Within r2SCAN meta-GGA, R-phase Mg23Al30 is found to have a modulus of rigidity of 20.5 GPa, a Young modulus of 55.5 GPa, a Poisson's ratio of 0.35, a volumetric mass density of 2.27 g/cm^3, a bulk modulus of elasticity of 62.3 GPa and a universal anisotropy factor AU of 0.29.
Hf2Nb3P2 (space group C2/m) was studied in r2SCAN meta-GGA, where its modulus of rigidity equals 85.9 GPa, its Young modulus equals 222 GPa, its Poisson's ratio equals 0.29, its volumetric mass density equals 9.54 g/cm^3, its bulk modulus of elasticity equals 177 GPa and its universal anisotropy factor AU equals 0.39.
Within r2SCAN meta-GGA, Mg5Pd6Pt (space group Immm) is found to have a modulus of rigidity of 46.6 GPa, a Young modulus of 124 GPa, a Poisson's ratio of 0.33, a volumetric mass density of 8.54 g/cm^3, a bulk modulus of elasticity of 121 GPa and a universal anisotropy factor AU of 1.6.
ZnGa2S4 (space group P-42m) was studied in r2SCAN meta-GGA, where its modulus of rigidity equals 34.9 GPa, its Young modulus equals 87.2 GPa, its Poisson's ratio equals 0.25, its volumetric mass density equals 3.81 g/cm^3, its bulk modulus of elasticity equals 58.0 GPa and its universal anisotropy factor AU equals 1.0. When ZnGa2S4 (defect chalcopyrite (uncertain)) is measured, the density is 3.8 g/cm³.
TaVCo2 (space group P4/mmm) was studied in r2SCAN meta-GGA, where its modulus of rigidity equals 94.9 GPa, its Young modulus equals 247 GPa, its Poisson's ratio equals 0.30, its volumetric mass density equals 10.9 g/cm^3, its bulk modulus of elasticity equals 208 GPa and its universal anisotropy factor AU equals 0.13.
Y4Ni13C4 (space group Cmmm) was studied in r2SCAN meta-GGA, where its modulus of rigidity equals 70.2 GPa, its Young modulus equals 185 GPa, its Poisson's ratio equals 0.32, its volumetric mass density equals 7.27 g/cm^3, its bulk modulus of elasticity equals 170 GPa and its universal anisotropy factor AU equals 0.20.
tetragonal ZrAl3 was studied in r2SCAN meta-GGA, where its modulus of rigidity equals 91.1 GPa, its Young modulus equals 214 GPa, its Poisson's ratio equals 0.18, its volumetric mass density equals 4.15 g/cm^3, its bulk modulus of elasticity equals 110 GPa and its universal anisotropy factor AU equals 0.07. Experiment gives it a Young's modulus of 196 GPa (tetragonal), a Poisson's ratio of 0.19 (single crystal) and a density of 4.1 g/cm³ (tetragonal).
Sr2Pt4AlGe3 (space group P-4m2) was studied in r2SCAN meta-GGA, where its modulus of rigidity equals 28.0 GPa, its Young modulus equals 77.5 GPa, its Poisson's ratio equals 0.38, its volumetric mass density equals 10.2 g/cm^3, its bulk modulus of elasticity equals 109 GPa and its universal anisotropy factor AU equals 3.2.
Within r2SCAN meta-GGA, Ti2InN (space group R3m) is found to have a modulus of rigidity of 98.0 GPa, a Young modulus of 242 GPa, a Poisson's ratio of 0.23, a volumetric mass density of 6.51 g/cm^3, a bulk modulus of elasticity of 151 GPa and a universal anisotropy factor AU of 0.09. As measured, Ti2InN (hexagonal, P63/mmc) has a density of 6.54 g/cm³ (X-ray density).
Within r2SCAN+U, La2MoO5 (space group I4/m) is found to have a modulus of rigidity of 58.5 GPa, a Young modulus of 153 GPa, a Poisson's ratio of 0.31, a volumetric mass density of 6.18 g/cm^3, a bulk modulus of elasticity of 136 GPa and a universal anisotropy factor AU of 0.35.
Within r2SCAN meta-GGA, Zr6AgTe2 (space group P-62m) is found to have a modulus of rigidity of 51.1 GPa, a Young modulus of 134 GPa, a Poisson's ratio of 0.31, a volumetric mass density of 7.54 g/cm^3, a bulk modulus of elasticity of 116 GPa and a universal anisotropy factor AU of 0.06.
Ti4Co5In (space group P4/mmm) was studied in r2SCAN meta-GGA, where its modulus of rigidity equals 89.8 GPa, its Young modulus equals 225 GPa, its Poisson's ratio equals 0.25, its volumetric mass density equals 7.29 g/cm^3, its bulk modulus of elasticity equals 153 GPa and its universal anisotropy factor AU equals 0.02.
Within r2SCAN meta-GGA, CuCo4GaSe8 (space group F-43m) is found to have a modulus of rigidity of 50.7 GPa, a Young modulus of 129 GPa, a Poisson's ratio of 0.28, a volumetric mass density of 6.50 g/cm^3, a bulk modulus of elasticity of 96.8 GPa and a universal anisotropy factor AU of 0.19.
C7H7NO6Sr (space group P-1) was studied in r2SCAN+rVV10, where its modulus of rigidity equals 15.7 GPa, its Young modulus equals 40.4 GPa, its Poisson's ratio equals 0.29, its volumetric mass density equals 2.17 g/cm^3, its bulk modulus of elasticity equals 26.3 GPa and its universal anisotropy factor AU equals 3.1.
Within r2SCAN meta-GGA, Ni6ZnAl8 (space group R-3) is found to have a modulus of rigidity of 92.1 GPa, a Young modulus of 228 GPa, a Poisson's ratio of 0.24, a volumetric mass density of 5.19 g/cm^3, a bulk modulus of elasticity of 144 GPa and a universal anisotropy factor AU of 0.10.
Within r2SCAN meta-GGA, VRhIr (space group Cmcm) is found to have a modulus of rigidity of 133 GPa, a Young modulus of 348 GPa, a Poisson's ratio of 0.30, a volumetric mass density of 14.1 g/cm^3, a bulk modulus of elasticity of 295 GPa and a universal anisotropy factor AU of 0.58.